Calculated properties

In experiments on ZnS (P63mc), the volume is 19.81 Å³/atom (diffraction). LDA predicts that hexagonal ZnS has a cell volume per atom of 18.7 Å³/atom.
PBEsol gives BV$_{2}$ [#164] an electronic density of states near the Fermi level (within about 0.2 eV) of 0.761 states/eV per atom, a mean carrier speed at the Fermi energy of 3.116 10⁵ m/s, a free-carrier plasma energy averaged over all directions of 4.452 eV, a basal-plane Drude plasma energy ħω_p of 4.901 eV, an ω$_{p}$ ∥ c of 3.379 eV and a ρ$_{0λ}$ averaged over transport directions of 8.615 10⁻¹⁶ Ω m².
PBEsol predicts that LiO$_{3}$Br [#160] has a theoretical band gap of 3.56 eV.
LDA predicts that TiTaCN [#123] has an electronic density of states near the Fermi level (within about 0.2 eV) of 0.343 states/eV per atom and a mean carrier speed at the Fermi energy of 7.887 10⁵ m/s.
When unstrained CaF2 (Fm-3m) is measured, the smallest direct gap is 12.1 eV (far-UV reflectance). HSE06@PBE predicts that fluorite CaF$_{2}$ (ε$_{biax}$ = +2% in the (111) plane, all other strains zero) has a theoretical smallest direct gap of 9.521 eV.
PBEsol predicts that CaZn$_{2}$As$_{2}$ [#164] (at 2 GPa) (remark: without LO-TO splitting) has a top zone-centre optical mode of 222 cm⁻¹.
PBE gives Ca$_{2}$N [#166] (at 1 GPa) a ρλ figure of merit for basal-plane transport of 21.73 10⁻¹⁶ Ω m² and a (ρλ)_c of 226.0 10⁻¹⁶ Ω m².
LDA predicts that perovskite KZnF$_{3}$ [#221] has a CBM effective mass of 0.44 m₀.